Computed values

Compound  Space group  System  expt.  Functional  Computed band gap [eV]
FeSbSe  P2_1/c  -  -  DFT-HSE06  1.16
Al5Se8  F-43m  -  -  DFT-PBEsol  0.00
InGa4Al  C2/m  -  -  DFT-HSE06  0.00
Zr6PdSe2  P-62m  (10-10) surface, 6.4 Å film  -  DFT-HSE06  0.00
ordered W3Se0.5S1.5  Amm2  -  -  GFN1-xTB (tight binding)  0.00
WSiO4  I-4m2  -  -  DFT-HSE06  0.00
CmCl3  P6_3/m  (10-10) surface, 12.7 Å thick film  -  DFT-r2SCAN  3.52
post-perovskite MgGeO3  -  (110) surface, 10.8 Å thick film  bulk MgGeO3 (Pbca): optical gap 5.68 eV (polycrystal, 295 K, diffuse reflectance)  DFT-HSE06  3.86